With r²SCAN, we obtain for rock-salt tin monosulfide (No. 225) a volume of 25 Å³/atom. Experimentally, SnS (Fm-3m) has a volume of 24.39 Å³/atom (diffraction).

Calculations on RaSiO3 (No. 221) with r²SCAN yield a volume of 12 Å³/atom.